How well do first-principles methods describe SrGe(PO4)2 (C2/c)?

Volume. Measurements give 12.17 Å³/atom (293 K, diffraction). Calculations give 12.27 Å³/atom with DFT-r2SCAN.